Calculated properties

## HfZrTi$_{2}$N$_{4}$ (No. 10), superlattice, 2/2 stacking
DFT (r2SCAN) results
average volume per atom: 10.8 Å^3/atom

## TaNbCN (P-6m2), 4 + 4 superlattice
DFT-PBEsol results
formation energy from the elements: -0.81 eV per atom

## InGaSeTe, sheet, parallel-stacked bilayer with Se in the hollow position
PET-OMAD-S+D3(BJ) (machine-learned potential) results
bilayer binding energy: 0.497 J/m2

## KLiTa$_{2}$O$_{6}$ (No. 146)
r2SCAN+D3(BJ)-ATM results
computed VBM–CBM gap: 3.51 eV

## Pd$_{2}$CoNiGe$_{2}$Si$_{2}$ (No. 6), superlattice, 2/2 stacking
DFT (r2SCAN) results
remark: doubtful: it includes the strain energy of another functional's geometry
formation energy from the elements: -0.32 eV per atom

## cubic barium stannate
DFT-PBEsol results
cell parameter a: 4.122 Å
volumetric mass density: 7.209 g/cm^3
⟨d$_{NN}$⟩: 2.232 Å
average bond length from Sn to its 6 closest atoms: 2.061 Å
experimental value: a = 4.116 Å (cubic perovskite), density 7.238 g/cm³

## HfTaZr$_{2}$Nb$_{2}$N$_{6}$ (No. 156), superlattice, 1/1 stacking
PET-OMat-S (machine-learned potential) results
average volume per atom: 11.5 Å^3/atom

## NbWRe2P4 (Pmm2), 2 + 2 superlattice
DFT-PBEsol results
average volume per atom: 14.3 Å^3/atom

## Cd$_{2}$MnNiO$_{4}$ (No. 156), superlattice, 2/2 stacking
DFT (LDA) results
remark: not the ground state
average volume per atom: 13.2 Å^3/atom

## MoReS$_{2}$TeSe (No. 6), superlattice, 2/2 stacking
DFT (LDA) results
D(E) averaged from about 0.4 eV below to about 0.4 eV above E$_{F}$: 0.417 states/eV per atom

## Fe$_{6}$NiPt (No. 123), superlattice, 1/1 stacking
EAM (force field) results
remark: doubtful: it relaxed to a cell whose proportions differ from the given one's by over 8%
shear modulus (VRH average): 79.43 GPa
isotropic Young's modulus in the Voigt–Reuss–Hill (VRH) scheme: 209.5 GPa
elastic modulus C$_{11}$: 338.2 GPa
elastic modulus C$_{12}$: 84.23 GPa
elastic modulus C$_{13}$: 164.7 GPa
elastic modulus C$_{33}$: 234.6 GPa

## Mn2FePdNi4 (P-4m2), 1 + 1 superlattice
MACE-MPA-0 (machine-learned potential) results
B$_{0}$: 150 GPa

## FePdNi2 (Pmm2)
LAK results
net magnetic moment μ: 1.28 μB/atom

## ZrTiSi2 (Pmn21)
DFT-PBEsol results
average volume per atom: 15.9 Å^3/atom

## Cd$_{2}$Zn$_{2}$TeSe$_{2}$S (No. 160), superlattice, 1/1 stacking
SevenNet-l3i5+D3(BJ) (machine-learned potential) results
formation energy from the elements: -0.55 eV per atom

## NbWRe (Cmmm), 1 + 1 superlattice
MACE-MPA-0 (machine-learned potential) results
formation energy from the elements: -0.06 eV per atom